Computed values

[PBEsol] trigonal K2RhO2F (P-3m1): volume per atom = 13.7 Å3/atom
[HSE06] rhombohedral In5Ga2Sb3As4 (R3m), -2.4% uniaxial deformation along [0001]: volume per atom = 29.2 Å3/atom
[r²SCAN] orthorhombic Ag2PbS2Te (Imm2): volume per atom = 28.1 Å3/atom
[LAK] rhombohedral InGaN2 (R-3m), pressurized to 1.5 GPa: volume per atom = 11.2 Å3/atom
[optB88-vdW] rhombohedral IrPt3Rh4 (R-3m), pressurized to 3 GPa: volume per atom = 14.7 Å3/atom
[r2SCAN+D3(BJ)] wolframite indium niobate, pressurized to 4 GPa: volume per atom = 11.7 Å3/atom [observed: InNbO4 (P2/c) at ambient pressure: volume = 11.96 Å³/atom (diffraction)]
[r²SCAN] LiInSi2O6 (C222): volume per atom = 14.3 Å3/atom [observed: LiInSi2O6 (C2/c): volume = 11.19 Å³/atom (diffraction)]
[PBEsol] orthorhombic GaAl2B2P5 (Imm2): volume per atom = 16.5 Å3/atom
[PBEsol] orthorhombic HgMgSe2 (Pmc2_1), ε_biax = +1.2% in the (001) plane: volume per atom = 27.8 Å3/atom
[PBEsol] PbHfO3 (C2/m): volume per atom = 15.0 Å3/atom [observed: PbHfO3 (Pbam): volume = 14.12 Å³/atom (diffraction)]
[LDA] monoclinic CdZn2S3 (Cc): volume per atom = 20.4 Å3/atom
[MACE-MPA-0 (machine-learned potential)] orthorhombic ScSi2 (scandium disilicide) (Cmcm): volume per atom = 16.5 Å3/atom [observed: ScSi2 (P6/mmm): volume = 15.02 Å³/atom (diffraction)]